| Formula | Space group | Case | Method | Remark | Result | measured |
|---|---|---|---|---|---|---|
| (11-20) Au2BiIn surface | P-6m2, #187 | 4.4 Å film | r²SCAN | doubtful: it includes the strain energy of another functional's geometry | surface energy γ 0.57 J/m^2 | - |
| (010) MgSb2 surface | P21/m, #11 | 4.0 Å film | GGA-PBEsol | - | average nearest-neighbor distance ⟨dNN⟩ 2.785 Å; geometric slab thickness excluding atomic radii 1.951 Å; shortest interatomic contact 2.755 Å | - |
| (11-20) BrN2ScV2 surface | P-6m2, #187 | 9.4 Å film | SevenNet-l3i5 (machine-learned potential) | - | surface energy γ 0.21 J/m^2 | - |
| BrCs2Na2P | P4mm, #99 | lead atom occupying a sodium lattice site, 25% Pb | GGA-PBE | - | total spin magnetic moment of the cell 1 μ_B; maximum spin magnetic moment on a single atom 0.069 μ_B | - |
| WMoSe4 | Pmmn | neutral Se-on-Mo antisite, 24-atom cell, from the pure elements | r2SCAN+rVV10 | doubtful: it includes the strain energy of another functional's geometry | formation energy 5.57 eV | - |
| (110) AlN2Sc surface | P4/mmm, #123 | 6.5 Å film | GGA-PBEsol | - | electron affinity (EA) 2.49 eV | - |
| Sn2S3Te | P3m1 | As substituting for Te, 1 in 4 | LDA | - | electronic density of states near the Fermi level (within about 0.4 eV) 0.243 states/eV per atom | - |
| NRe2 | P63/mmc, #194 | - | PET-OMat-S (machine-learned potential) | - | formation energy -0.03 eV per atom | NRe2 (phase not stated): formation enthalpy 4.1 kJ/mol (298 K) |
| SnTi2O6 | C2 | Sb substituting for Ti, 1 in 8 | GGA-PBEsol | - | total spin magnetic moment of the cell 1 μ_B; maximum spin magnetic moment on a single atom 0.148 μ_B | - |
| Bi4S5Sb2Te4 | - | atomically thin sheet | vdW-DF-C09 | - | electron affinity (EA) 4.90 eV | - |
| boron nitride | P-6m2, #187 | atomically thin sheet, 4 layers | r2SCAN+rVV10 | - | cleavage energy Ecl 0.42 J/m^2 | - |
| Zn3Ge | I4/mmm | - | GGA-PBE | - | V/N 16.2 Å³/atom | - |
| (010) BCoNi surface | Ima2, #46 | 9.8 Å film | GGA-PBEsol | - | magnetic moment per atom 0.17 μB/atom | - |
| 4H-ZnS | P63mc | neutral Zn vacancy (site 1 of 2), 32-atom cell | r²SCAN | doubtful: the moment doesn't fit the electron count, so bands are partly filled on this k-mesh | total spin magnetic moment of the cell 1.671 μ_B; maximum spin magnetic moment on a single atom 0.245 μ_B | - |
| monoclinic AlGaO3 | C2/m, #12 | - | GGA-PBE | - | calculated Eg 3.21 eV | AlGaO3 (alloy, R-3c): band gap 6.45 eV (film, XPS energy-loss onset) |
| CuAu-ordered AsGa2Sb | P-4m2, #115 | - | GGA-PBEsol | - | lattice parameter a 4.178 Å; lattice parameter c 5.901 Å | - |